Calculated properties

## beta-SrCN2 [R-3m]
rev-vdW-DF2 results
atomic volume: 17.4 Å^3/atom
experiment: volume = 17.12 Å³/atom (293 K, diffraction)

## tetragonal NbRuAgAl [I-4m2]
PBEsol results
atomic volume: 15.5 Å^3/atom